Calculated properties

Y₄Co₃Ga₁₆ in P4/mmm; PBE; volume: 18 Å³ per atom
GaAlP2 in R3m; PET-OMat-S (machine-learned potential); volume: 21 Å³ per atom
RuVO₃ in R3c; PBE; volume: 10 Å³ per atom
MgZn₅Se₆ in P3m1; CHGNet 0.3.0 (machine-learned potential); volume: 24 Å³ per atom
K₂CoNiF₆ in Fm3̄m; PBE+U; volume: 14 Å³ per atom
ordered Cs₀.₅K₀.₅ in Pm3̄m, biaxial ε∥ = -2%, (001) plane; WC; volume: 92 Å³ per atom
WMoO6 in P4/mmm, at 8 GPa; AM05+U; volume: 13 Å³ per atom
LaSnAlTiO₆ in F4̄3m, [001] axis strained uniaxially by -3.6%; PBEsol; volume: 11 Å³ per atom
AgCu₅Sb₂ in Amm2, biaxial ε∥ = -2%, (001) plane; PBE; volume: 16 Å³ per atom
ordered Zr₀.₁₂₅Ti₀.₈₇₅N in P2/m; GFN1-xTB (tight binding); volume: 9 Å³ per atom
Ge3S2Se2Te2 in C2/m; rev-vdW-DF2; volume: 24 Å³ per atom
NbN in P6₃mc; PET-OMAD-S (machine-learned potential); volume: 13 Å³ per atom [expt.: NbN (Fm-3m): volume 10.47 Å³/atom (diffraction)]
HfTiNbN3 in Imm2; PBE; volume: 11 Å³ per atom
Ag₂InVO₅ in P4mm; r2SCAN; volume: 13 Å³ per atom
cubic perovskite CsCdCl₃; LDA; volume: 27 Å³ per atom [expt.: volume 28.12 Å³/atom (diffraction)]
Ta2MoReS8 in Cm, +1.2% biaxial strain in the (100) plane; r2SCAN+D3(BJ); volume: 19 Å³ per atom
ordered Cd₀.₅Zn₀.₅Se₀.₅Te₀.₅ in R3m, biaxial ε∥ = -2.4%, (101̄0) plane; Stillinger-Weber (force field); volume: 27 Å³ per atom
Ag₃SbTe₄ in Pm3̄m; PET-OMat-S (machine-learned potential); volume: 27 Å³ per atom
ordered CoGe₀.₅Si₀.₅ in P2₁; PET-OMat-S (machine-learned potential); volume: 12 Å³ per atom
ordered Cd₀.₅Zn₀.₅WO₄ in P2, [001] axis strained uniaxially by +1.6%; CHGNet 0.3.0 (machine-learned potential); volume: 12 Å³ per atom
4H-SiC, biaxial ε∥ = +2.4%, (0001) plane; r2SCAN; volume: 11 Å³ per atom [expt.: unstrained SiC (24-layer polytype, R3m): volume 10.37 Å³/atom (diffraction)]
ordered Zr₀.₅Ti₀.₅Nb₂N₃ in C2, biaxial ε∥ = -0.8%, (001) plane; PET-OMAD-S (machine-learned potential); volume: 10 Å³ per atom
B2 ScCd; r2SCAN; volume: 22 Å³ per atom
ordered Ge₀.₆Si₀.₄ in R3m, biaxial ε∥ = +1.5%, (100) plane; GFN1-xTB (tight binding); volume: 24 Å³ per atom
Nb₂O₅ in Pbam; PBEsol; volume: 17 Å³ per atom [expt.: Nb2O5 (C2/c): volume 11.91 Å³/atom (diffraction)]
ordered Zr₀.₅Ti₀.₅Si in Pmmn; PET-OMAD-S (machine-learned potential); volume: 16 Å³ per atom
Pd2GeSi in P21/m; MACE-MPA-0 (machine-learned potential); volume: 16 Å³ per atom
ZnHfP2 in R3m, at 2 GPa; PET-MAD-S 1.6 (machine-learned potential); volume: 22 Å³ per atom
Tl₂SrPbI₆ in C2/m; PET-MAD-S 1.6 (machine-learned potential); volume: 43 Å³ per atom
HfMoN2 in P-6m2; PBEsol; volume: 11 Å³ per atom
GaAl in P-3m1, +1.2% biaxial strain in the (0001) plane; PBE; volume: 18 Å³ per atom
ZrTe₅ in Cmcm; LDA; volume: 32 Å³ per atom